HSE03 predicts that CaSrGaSi [Amm2, #38] has a computed E$_{gap}$ of 0.00 eV.

hybrid DFT (HSE06) predicts that Hf3Ta3Sn2 [R32] has a computed E$_{gap}$ of 0.00 eV.

SCAN+rVV10 gives SrNbNO$_2$ [P4mm, #99] (constrained to the BaNbNO$_2$ lattice) a computed E$_{gap}$ of 1.61 eV. In experiments on unstrained SrNbNO2 (alloy, I4/mcm), the band gap is 1.9 eV (optical absorption edge).

DFT (PBEsol) predicts that SnO$_2$ [I$\bar{4}$, #82] has a computed E$_{gap}$ of 2.26 eV. In the lab, SnO2 (rutile, P42/mnm) shows a band gap of 3.8 eV (powder, UV-vis-NIR diffuse reflectance).

MN12-SX predicts that hexagonal BaNiO3 (barium nickel trioxide) [P63mc] has a computed E$_{gap}$ of 3.45 eV.

TASK gives Ga3AlSb2As2 [Pm] a computed E$_{gap}$ of 0.91 eV.

DFT (PBEsol) gives TiAuCuZn [F$\bar{4}$3m, #216] a computed E$_{gap}$ of 0.00 eV.

vdW-DF-cx predicts that Cs$_2$Be$_2$PAs [P$\bar{6}$m2, #187] has a computed E$_{gap}$ of 0.26 eV.

HSE12s predicts that Au$_5$Al [P$\bar{6}$2m, #189] has a computed E$_{gap}$ of 0.00 eV.

B1WC predicts that MgNb$_2$S$_6$ [C2/m, #12] has a computed E$_{gap}$ of 2.16 eV.

hybrid DFT (HSE06) gives Rb2LiTlCl6 [Fm-3m] a computed E$_{gap}$ of 2.92 eV.

r2SCAN+rVV10 gives Rh$_2$In$_3$ [P$\bar{3}$m1, #164] (P = 4 GPa) a computed E$_{gap}$ of 0.00 eV.

hybrid DFT (HSE06) gives AuGa$_5$Te$_8$ [P$\bar{4}$2m, #111] a computed E$_{gap}$ of 0.89 eV.

PBEsol+DMFT predicts that Cs$_2$Pd$_2$CoS$_4$ [Fmmm, #69] has a computed E$_{gap}$ of 0.58 eV.

DFT-LDA gives Nb3VS10 [Pm] a computed E$_{gap}$ of 0.19 eV.

DFT (PBEsol) gives triclinic Al2AsGaInPSb2 [P1, no. 1] a computed E$_{gap}$ of 0.27 eV.

DFT (PBEsol) predicts that Sn$_3$Si$_7$ [R3m, #160] has a computed E$_{gap}$ of 0.00 eV.

HSE06+D3(BJ) gives Hf$_3$Se$_4$Te$_2$ [C2/m, #12] (ε$_{biax}$ = -4.5% in the (100) plane, all other strains zero) a computed E$_{gap}$ of 0.00 eV.

HSE03 predicts that Mg3ZnSeTe3 [Pm] has a computed E$_{gap}$ of 2.18 eV.

hybrid DFT (HSE06) gives WN [P$\bar{6}$2m, #189] (constrained to the TaN lattice) a computed E$_{gap}$ of 0.00 eV.

GFN1-xTB (tight binding) predicts that SiGe [P4$_3$22, #95] (uniaxially strained by +1.2% along [001]) has a computed E$_{gap}$ of 0.24 eV. Experiment gives Si0.5Ge0.5 (alloy, amorphous) an optical gap of 1.43 eV (film, hydrogenated a-Si,Ge:H, about 50 at.% Ge, magnetron sputtered, Tauc plot).

hybrid DFT (HSE06) gives TaRu [P4/nmm, #129] a computed E$_{gap}$ of 0.00 eV.

hybrid DFT (HSE06) predicts that Ba$_2$AlTaO$_6$ [P4/mmm, #123] has a computed E$_{gap}$ of 2.21 eV.

hybrid DFT (HSE06) predicts that In4PAsSb2 [Pmm2] has a computed E$_{gap}$ of 0.36 eV.

PBEsol+SOC gives CuMnAs [P4/nmm, #129] (ε$_{biax}$ = -3% in the (001) plane, all other strains zero) (remark: not the ground state) a computed E$_{gap}$ of 0.00 eV.

DFT (r2SCAN) predicts that ceria (CeO2) [Fm-3m] (+0.5% biaxial strain in the (111) plane) has a computed E$_{gap}$ of 2.14 eV. When unstrained CeO2 (fluorite, Fm-3m) is measured, the band gap is 3.23 eV (diffuse reflectance).

hybrid DFT (HSE06) gives Be$_2$Si$_2$Bi$_3$Sb [C2, #5] a computed E$_{gap}$ of 0.70 eV.

DD-RSH-CAM predicts that NaLiBe$_2$Sb$_2$ [P$\bar{3}$m1, #164] has a computed E$_{gap}$ of 1.36 eV.

hybrid DFT (HSE06) gives wurtzite ZnTe a computed E$_{gap}$ of 2.28 eV. In the lab, ZnTe (P63mc) shows a band gap of 2.3 eV (nanostructure, micro-photoluminescence of single nanowires at room temperature).

hybrid DFT (HSE06) predicts that In$_5$GaS$_8$ [I$\bar{4}$, #82] (uniaxially strained by +1% along [110]) has a computed E$_{gap}$ of 0.00 eV.

hybrid DFT (HSE06) gives Al3Rh2 [P-3m1] a computed E$_{gap}$ of 0.00 eV.

DFT-LDA predicts that CsLiSe [P4/nmm] has a computed E$_{gap}$ of 2.18 eV.